First-principles data

Crystal & Symmetry & expt. & Functional & Calculated E_gap [eV] \\
\hline
Ca2P2S6 & P2_1/c & - & HSE06 & 4.2 \\
InAsTe3 & Cmc2_1 & - & HSE06 & 0.7 \\
GaCsP & C2/m & - & HSEsol & 0.9 \\
HgMg4S5 & Cmc2_1 & - & HSE06 & 3.3 \\
GaHg2CuTe4 & I-42m & - & HSE06 & 0.5 \\
orthorhombic BaF2 & - & BaF2 (Fm-3m): band gap = 10.5 eV & HSE06 & 9.1 \\
ZrSc2O5 & Pnma & - & HSE06 & 4.6 \\
WSb2O6 & P-1 & WSb2O6 (P-1): band gap = 2.38 eV (nanostructure, UV-vis absorption edge of a suspension) & HSE06 & 2.5 \\
Sr3Se2O9 & P63/mmc & - & G0W0 with spin-orbit coupling & 4.9 \\
HfAg16Si7S24 & P1 & - & r2SCANh & 2.4 \\
Zr3GeO8 & I-42m & - & TASK & 5.3 \\
Al4ZrC4 & P-3m1 & - & HSE06 & 0.0 \\